crystal & space group & case & functional & remark & result & lab value \\
\hline
Al9CrO12(BO3)2 & P1 & - & r2SCAN+U & - & volume 11 Å³/atom & - \\
Ag3PS4 & Pmn21 & (101) surface & r2SCAN+rVV10 & - & surface energy 0.4 J/m2 & - \\
MnCoGe4 & I4/m & - & r2SCAN meta-GGA & - & density 7.40 g/cm³; energy above competing phases 163 meV/atom; cohesive energy 3.87 eV/atom; states at Fermi level 0.23 per eV per atom & - \\
wolframite-type MgWO4 & - & - & r2SCAN meta-GGA & - & electronic permittivity by r2SCAN 4.10 & - \\
Ni34Ti3O40 & I4/mmm & - & r2SCAN+U & - & computed band gap 2.9 eV & - \\
LiSc4Al3 & Im-3m & spin-orbit: if heavy & r2SCAN meta-GGA & - & logarithmic mean energy of the phonons that couple in r2SCAN, with any correction for spin-orbit coupling 22.1 meV; product of λ and the phonons' mean square energy in r2SCAN, with any correction for spin-orbit coupling 176 meV² & - \\
PmSe & Fm-3m & - & r2SCAN+rVV10 & - & bulk modulus 84 GPa & - \\
Sc2Ni3 & Cmce & - & r2SCAN meta-GGA & - & bulk modulus 130 GPa & - \\
K2NiF4-type Ba2SnO4 & - & - & HSE06 hybrid DFT & without LO-TO splitting & highest zone-center phonon 605 cm-1 & - \\
AgInGeSe4 & I-4 & - & HSE06 hybrid DFT & - & complexity factor of the electrons in HSE06 0.9; electron mass in HSE06, in the lightest direction 0.17 mₑ; electron mass in HSE06, in the heaviest direction 0.19 mₑ; least vertical distance from the electrons' band to the next, near its edge, in HSE06 1.5 eV; assured complexity factor of the electrons in HSE06 0.9; assured density-of-states mass of the electrons in HSE06 0.17 mₑ & - \\
YMgCo2Ni2 & Imm2 & - & r2SCAN meta-GGA & - & volume 14 Å³/atom & - \\
Ho4Sb3Te & Pm-3m & - & phonons alone in r2SCAN, at 300 K & - & mean free path of electrons at 300 K in r2SCAN 14.5 nm & - \\
Y2BiO2 & I4/mmm & - & DFT (PBEsol) & - & shear modulus 38 GPa; Young's modulus 97 GPa & - \\
fluorite ThO2 & - & - & HSE06 hybrid DFT & - & computed band gap 6.1 eV & band gap = 5.4 eV (fluorite (cubic), single crystal, spectroscopic ellipsometry) \\
cubic perovskite BaNbO3 & Pm-3m & (211) surface & r2SCAN meta-GGA & - & work function 2.5 eV & - \\
calcite-type InBO3 & R-3c & - & HSE06 hybrid DFT & - & computed band gap 4.8 eV & band gap = 5.3 eV (calcite type, powder) \\